formula; symmetry; case; functional; remark; result; experiment
Ga3WN5; R3m; -; r2SCAN; -; calculated Eg^dir 1.08 eV; -
SnSe3; C2/m; -; r2SCAN+rVV10; -; average volume per atom 34.7 Å³/atom; -
AgTaS3; Cmcm; -; r2SCAN; -; E_form -0.80 eV per atom; -
CmNi; Cmcm; (111) surface plane; r2SCAN; -; surface energy 1.10 J/m^2; -
Ca2Fe2TaN5; P21; -; r2SCAN; -; "site magnetic moment (max.) 3.36 μ_B; μ0M 0.00 T; energy of the lowest non-ferromagnetic order relative to the ferromagnetic state -437 meV per magnetic atom"; -
Ni3Fe8TeO18; P3; -; r2SCAN+U; the magnetic order is undecided; "site magnetic moment (max.) 3.96 μ_B; μ0M 0.08 T; energy of the lowest non-ferromagnetic order relative to the ferromagnetic state -173 meV per magnetic atom"; -
La3Co8Tl2; P-3m1; (0001) surface plane; r2SCAN; -; surface energy 0.61 J/m^2; -
lithium astatide; Fm-3m; -; HSE06; -; "calculated Eg^dir 3.61 eV; calculated Eg^SOC 2.60 eV"; -
Cr4AlB4; Immm; spin-restricted; r2SCAN; -; E_form -0.41 eV per atom; -
iron mononitride; F-43m; -; r2SCAN; -; average volume per atom 10.9 Å³/atom; volume = 9.99 Å³/atom (diffraction)
MgCo2O3; Cmc21; -; HSE06; -; "calculated Eg^dir 2.97 eV; mass per unit volume 4.42 g/cc"; -
K3Mg3Mn2Zn7P9; Cm; -; r2SCAN; -; "mass per unit volume 3.46 g/cc; energy relative to competing phases 4 meV/atom; atomisation energy per atom 2.86 eV per atom"; -
Mn3AlC; Pm-3m; -; r2SCAN; -; E_form -0.18 eV per atom; -
Co3Sn3As4; Fm-3m; -; r2SCAN+rVV10; -; average volume per atom 18.6 Å³/atom; -
BaGe2O4; Pna21; -; r2SCAN; -; E_form -2.11 eV per atom; -
MnIr2O5; C2/m; -; r2SCAN+U; -; E_form -1.25 eV per atom; -
ZnNbF6; P21/c; -; r2SCAN; -; net magnetization 0.00 μB per atom; -
AuGaTiS4; P21/c; -; r2SCAN+rVV10; -; E_form -0.93 eV per atom; -
VMoC; I41md; -; r2SCAN; -; net magnetization 0.00 μB per atom; -
Li12AgTi5Si6O29; P4mm; -; r2SCAN; -; average volume per atom 10.4 Å³/atom; -
VMnSb; P4/nmm; -; r2SCAN+rVV10; -; average volume per atom 17.5 Å³/atom; -
α-lithium metaaluminate; R-3m; (10-14) surface plane; r2SCAN; -; valence band maximum below the vacuum level 6.19 eV; -
VSbP; P2; -; r2SCAN+rVV10; -; calculated VBM–CBM gap 0.00 eV; -
AlWO2Cl4; Cmcm; -; r2SCAN+U+rVV10; -; average volume per atom 25.4 Å³/atom; -